With LDA, we obtain for tetragonal Bi3In4Sb in I4mm, tetragonal a N(E) within ~0.2 eV of E_F of 0.250 states/eV per atom.
Calculations on Sc3GeN in Pm-3m (at 6 GPa) with PBEsol yield a N(E) within ~0.2 eV of E_F of 0.532 states/eV per atom.
Calculations on orthorhombic Fe2Mn in Fmmm, orthorhombic (-0.8% (001) biaxial strain) with PBEsol yield a N(E) within ~0.2 eV of E_F of 1.147 states/eV per atom, a mean Fermi speed of 3.181 10⁵ m/s, a spin polarization ratio near the Fermi energy of 41.84 %, a largest atomic spin magnetic moment of 2.039 μB, a total energy per atom referenced to zero strain of 2.126 meV atom⁻¹ and an average in-plane normal stress (+ tensile, − compressive) of -4.064 GPa.
Calculations on tetragonal Au2MnSc in P4/mmm, tetragonal (in the ScMnPt2 lattice) with MS1 yield a N(E) within ~0.2 eV of E_F of 0.619 states/eV per atom, a mean Fermi speed of 5.404 10⁵ m/s, a spin polarization ratio near the Fermi energy of -16.76 % and a largest atomic spin magnetic moment of 3.710 μB.
With BLYP, we obtain for tetragonal PbIrBa in P4/nmm, tetragonal a N(E) within ~0.2 eV of E_F of 0.734 states/eV per atom.
With PBEsol, we obtain for hexagonal Ga2Pu in P6/mmm, hexagonal a N(E) within ~0.2 eV of E_F of 2.009 states/eV per atom, a mean Fermi speed of 1.426 10⁵ m/s, a spin polarization ratio near the Fermi energy of 69.83 % and a largest atomic spin magnetic moment of 5.014 μB.
Calculations on rhombohedral Cu2Pd3 in R-3m, rhombohedral with r²SCAN yield a N(E) within ~0.2 eV of E_F of 0.958 states/eV per atom, a Voigt–Reuss–Hill shear modulus of 56.73 GPa, a VRH Young's modulus of 153.6 GPa, a C11 of 275.7 GPa, a C12 of 133.8 GPa and a C13 of 119.3 GPa.
Calculations on fcc cobalt with LDA yield a N(E) within ~0.2 eV of E_F of 1.183 states/eV per atom, a mean Fermi speed of 3.635 10⁵ m/s, a spin polarization ratio near the Fermi energy of -63.78 %, a largest atomic spin magnetic moment of 1.578 μB and an energy relative to the Pm-3n phase of -103.5 meV atom⁻¹. In the lab, Co (cubic close-packed (fcc), nanocrystalline, Fm-3m) shows an ordered moment of 1.8 μB (film, 21.6 nm, for Co, 300 K, SQUID magnetometry).
With PBEsol, we obtain for PbHg2Te3 in P-3m1 (at 2 GPa) a N(E) within ~0.2 eV of E_F of 0.340 states/eV per atom.
With SCAN, we obtain for rhombohedral Fe3Mn in R-3m, rhombohedral (remark: doubtful: the run may have ended in a false, metastable or unconverged electronic or spin state) a N(E) within ~0.2 eV of E_F of 0.680 states/eV per atom, a mean Fermi speed of 3.815 10⁵ m/s, a spin polarization ratio near the Fermi energy of 30.14 % and a largest atomic spin magnetic moment of 2.381 μB.
Calculations on η-Sn4Au in Ccce, orthorhombic with HSE06 yield a N(E) within ~0.2 eV of E_F of 0.385 states/eV per atom.
With LAK, we obtain for tetragonal Ni4BGe in P4/mmm, tetragonal (in the Ni4BSi lattice) a N(E) within ~0.2 eV of E_F of 0.295 states/eV per atom.
With r²SCAN, we obtain for TiWCo5Pt in Pmm2 a N(E) within ~0.2 eV of E_F of 0.802 states/eV per atom, a Voigt–Reuss–Hill shear modulus of 155.8 GPa, a VRH Young's modulus of 392.0 GPa, a VRH Poisson's ratio of 0.258, a polycrystalline longitudinal sound velocity of 6.153 km/s and an isotropic aggregate V_S of 3.514 km/s.
With LDA, we obtain for tetragonal Ir2USi2 in P4/nmm, tetragonal (remark: not the ground state) a N(E) within ~0.2 eV of E_F of 1.541 states/eV per atom, a spin polarization ratio near the Fermi energy of 70.56 % and a largest atomic spin magnetic moment of 0.930 μB. Experimentally, Ir2USi2 (P4/nmm) has an ordered moment of 0.1 μB (for U, neutron diffraction).
Calculations on HfTiCu in P4/nmm (+1.5% biaxial strain in the (110) plane) with HSE06 yield a N(E) within ~0.2 eV of E_F of 0.343 states/eV per atom.
With r²SCAN, we obtain for monoclinic Na3SbTe4 in C2/m, monoclinic (in the Ag3SbTe4 lattice) a N(E) within ~0.2 eV of E_F of 0.772 states/eV per atom.